Simulation summary

[PET-MAD-S 1.6 (machine-learned potential)] Cd2AsI (space group R-3m): Voigt–Reuss–Hill shear modulus = 14.99 GPa, isotropic Young's modulus in the Voigt–Reuss–Hill (VRH) scheme = 40.37 GPa, second-order elastic constant C11 = 71.42 GPa, second-order elastic constant C12 = 34.53 GPa, second-order elastic constant C13 = 26.91 GPa, second-order elastic constant C33 = 75.78 GPa
[MACE-MPA-0 (machine-learned potential)] Sr2RuSnO6 (space group P4/mmm): Voigt–Reuss–Hill shear modulus = 69.66 GPa, isotropic Young's modulus in the Voigt–Reuss–Hill (VRH) scheme = 181.1 GPa, second-order elastic constant C11 = 237.6 GPa, second-order elastic constant C12 = 113.3 GPa, second-order elastic constant C13 = 99.60 GPa, second-order elastic constant C33 = 256.5 GPa
[GGA-PBE] cubic perovskite CsPbBr3: Voigt–Reuss–Hill shear modulus = 8.01 GPa, isotropic Young's modulus in the Voigt–Reuss–Hill (VRH) scheme = 21.01 GPa, second-order elastic constant C11 = 42.89 GPa, second-order elastic constant C12 = 6.56 GPa, second-order elastic constant C44 = 4.29 GPa [measured: C44 2.45 GPa (at 420 K, by inelastic neutron scattering, on a single crystal); CsPbBr3 (Pnma): Young's modulus 15.8 GPa]
[PW91] MgGeN2 (space group P3m1): Voigt–Reuss–Hill shear modulus = 64.97 GPa, isotropic Young's modulus in the Voigt–Reuss–Hill (VRH) scheme = 165.3 GPa, second-order elastic constant C11 = 219.5 GPa, second-order elastic constant C12 = 86.95 GPa, second-order elastic constant C13 = 53.65 GPa, second-order elastic constant C33 = 260.1 GPa